Calculated properties

* cubic trilithium antimonide: PBE unit cell dimension a 6.556 Å [observed: a = 6.56 Å (β, cubic)]
* Y$_3$ScO$_6$ (yttrium scandium oxide) in R3, lanthanum substitutional on yttrium ($\mathrm{La_{Y}}$) (site 2 of 3), 1/9 substitution: PBE unit cell dimension a 5.736 Å, c-axis length 14.90 Å, average distance from the dopant site to its 6 nearest neighbors 2.442 Å, relative change in volume per atom 1.262 %
* BaPb intermetallic in Cmcm: PBEsol unit cell dimension a 5.299 Å, b-axis length 12.68 Å, c-axis length 4.801 Å, calculated density 7.094 g/cm^3, ⟨d$_{NN}$⟩ 3.376 Å, minimum atomic pair distance r$_{min}$ 3.107 Å [observed: a = 5.29, b = 12.6, c = 4.78 Å (on the paper's own axes)]
* rock-salt cadmium monoxide: r2SCAN unit cell dimension a 4.724 Å, calculated density 8.088 g/cm^3, ⟨d$_{NN}$⟩ 2.362 Å, mean nearest-neighbour (NN) distance of cadmium for a coordination number of 6 2.362 Å [observed: a = 4.7 Å, density 8.2386 g/cm³ (rock salt, 300 K, X-ray density)]
* BaS in P63/mmc: r2SCAN unit cell dimension a 4.439 Å, c-axis length 7.787 Å, calculated density 4.233 g/cm^3, ⟨d$_{NN}$⟩ 3.219 Å, minimum atomic pair distance r$_{min}$ 3.219 Å [observed: BaS (Fm-3m): density 4.25 g/cm³ (given as specific gravity)]
* Y$_3$Sc$_2$AlN$_6$ (yttrium scandium aluminum nitride) in P3m1: PBE unit cell dimension a 3.300 Å, c-axis length 16.05 Å
* SiGe in Pm, In substituting for Si (next to 4 Ge), 1 in 16: PBE unit cell dimension a 6.583 Å, b-axis length 3.949 Å, c-axis length 6.902 Å, average distance from the dopant site to its 4 nearest neighbors 2.594 Å, relative change in volume per atom 1.706 %
* Mo, (110) film, about 9 Å thick: PBE unit cell dimension a 3.158 Å, b-axis length 4.466 Å, ⟨d$_{NN}$⟩ 2.659 Å, height difference Δz between the highest and lowest atoms 6.531 Å
* W$_3$Ge$_2$Si$_4$ in C2/m: PBEsol unit cell dimension a 12.13 Å, b-axis length 4.579 Å, c-axis length 4.579 Å, lattice parameter β (conventional cell) 100.9 degrees
* ordered Cd$_{0.75}$Zn$_{0.25}$S in P$\bar{4}$3m, aluminum substitutional on zinc ($\mathrm{Al_{Zn}}$), 1/4 substitution: r2SCAN unit cell dimension a 5.782 Å, average distance from the dopant site to its 4 nearest neighbors 2.287 Å, relative change in volume per atom 1.135 %
* ordered GaSe$_{0.75}$S$_{0.25}$ in P3m1, lead substitutional on gallium ($\mathrm{Pb_{Ga}}$) (site 2 of 4), 1/16 substitution: PBE+D3(BJ) unit cell dimension a 3.774 Å, c-axis length 15.91 Å, average distance from the dopant site to its 4 nearest neighbors 2.753 Å, relative change in volume per atom 2.309 %
* MnCoAlSi in F-43m: PBEsol unit cell dimension a 5.599 Å
* InAl$_2$P$_3$ (indium aluminum phosphide) in P3m1: PBEsol unit cell dimension a 3.962 Å, c-axis length 9.715 Å, calculated density 3.290 g/cm^3, ⟨d$_{NN}$⟩ 2.389 Å, mean nearest-neighbour (NN) distance of indium for a coordination number of 4 2.499 Å
* Co$_3$InSnS$_2$ (cobalt indium tin sulfide) in R$\bar{3}$m, phosphorus substitutional on tin ($\mathrm{P_{Sn}}$), 1/4 substitution: PBEsol unit cell dimension a 5.158 Å, c-axis length 13.45 Å, average distance from the dopant site to its 6 nearest neighbors 2.431 Å, relative change in volume per atom -1.804 %
* L10 AuCu in P4/mmm: PBE unit cell dimension a 2.891 Å, c-axis length 3.631 Å [observed: a = 2.8, c = 3.67 Å (diffraction)]
* epsilon-FeSi-type nickel monosilicide: PBEsol unit cell dimension a 4.470 Å
* SrMn$_2$O$_4$ (strontium manganese oxide) in C2/c: PBE unit cell dimension a 8.497 Å, b-axis length 9.845 Å, c-axis length 6.010 Å
* Ti$_2$NbAl$_9$ intermetallic in C2/m: PBEsol unit cell dimension a 9.386 Å, b-axis length 3.814 Å, c-axis length 11.45 Å
* ordered In$_{0.5}$Al$_{1.5}$O$_3$ in R3, zinc substitutional on indium ($\mathrm{Zn_{In}}$), 1/4 substitution: PBE unit cell dimension a 4.984 Å, c-axis length 13.43 Å, average distance from the dopant site to its 6 nearest neighbors 2.154 Å, relative change in volume per atom -1.085 %
* ordered Hf$_{0.5}$Ti$_{0.5}$O$_2$ in P$\bar{4}$2$_1$m, palladium substitutional on hafnium ($\mathrm{Pd_{Hf}}$), 1/4 substitution: PBEsol unit cell dimension a 4.673 Å, c-axis length 6.121 Å, average distance from the dopant site to its 6 nearest neighbors 2.006 Å, relative change in volume per atom -1.766 %
* ordered Cd$_{0.25}$Zn$_{0.75}$S in P$\bar{4}$3m, indium substitutional on cadmium ($\mathrm{In_{Cd}}$), 1/4 substitution: PBEsol unit cell dimension a 5.503 Å, average distance from the dopant site to its 4 nearest neighbors 2.531 Å, relative change in volume per atom 1.487 %
* PdSeS in Pca2$_1$: PBEsol unit cell dimension a 5.710 Å, b-axis length 5.616 Å, calculated density 6.053 g/cm^3, ⟨d$_{NN}$⟩ 2.277 Å, mean nearest-neighbour (NN) distance of sulfur for a coordination number of 3 2.302 Å
* Sc$_5$In$_2$N$_7$ (scandium indium nitride) in C2/m, sulfur substitutional on nitrogen ($\mathrm{S_{N}}$) (next to 6 Sc), 1/14 substitution: PBE unit cell dimension a 10.79 Å, b-axis length 3.280 Å, c-axis length 9.822 Å, average distance from the dopant site to its 6 nearest neighbors 2.460 Å, relative change in volume per atom 3.606 %
* rock-salt YP in Fm-3m, Zr substituting for Y, 6.25% Zr: r2SCAN unit cell dimension a 5.652 Å, average distance from the dopant site to its 6 nearest neighbors 2.737 Å, relative change in volume per atom -1.567 %
* cubic boron antimonide, silicon substitutional on boron ($\mathrm{Si_{B}}$), 1/16 substitution: r2SCAN unit cell dimension a 5.304 Å, average distance from the dopant site to its 4 nearest neighbors 2.527 Å, relative change in volume per atom 2.741 %
* RbGeCl$_3$ (rubidium germanium trichloride) in P2$_1$/m: PBEsol unit cell dimension a 5.691 Å, b-axis length 6.946 Å, c-axis length 7.840 Å, calculated density 2.952 g/cm^3, ⟨d$_{NN}$⟩ 2.529 Å, lattice parameter β (conventional cell) 106.2 degrees [observed: a = 7.988, b = 6.941, c = 5.8 Å (diffraction, on the paper's own axes)]
* Si$_3$C in P$\bar{4}$m2, +1.2% biaxial strain in the (001) plane: PBEsol unit cell dimension a 3.454 Å, c-axis length 4.962 Å
* Zn$_6$SSe$_5$ in Cm: PBE unit cell dimension a 6.965 Å, b-axis length 12.07 Å, c-axis length 6.966 Å, calculated density 4.928 g/cm^3, ⟨d$_{NN}$⟩ 2.432 Å, lattice parameter β (conventional cell) 109.5 degrees
* AsSbSeTe$_2$ in C2: PBE unit cell dimension a 7.389 Å, b-axis length 21.86 Å, c-axis length 4.237 Å
* TiN (titanium(III) nitride), carbon substitutional on nitrogen ($\mathrm{C_{N}}$), 1/16 substitution: PBEsol unit cell dimension a 4.209 Å, average distance from the dopant site to its 6 nearest neighbors 2.091 Å, relative change in volume per atom 0.368 %
* CrMnO$_4$ (chromium manganese oxide) in P2$_1$/m, nitrogen substitutional on oxygen ($\mathrm{N_{O}}$) (next to 2 Cr and 1 Mn), dopant: N, 12.5%: PBEsol unit cell dimension a 4.666 Å, b-axis length 2.840 Å, c-axis length 9.117 Å, average distance from the dopant site to its 3 nearest neighbors 1.844 Å, relative change in volume per atom -0.225 %
* CdHfO$_3$ (cadmium hafnate) in R32: PBE unit cell dimension a 5.628 Å, c-axis length 14.79 Å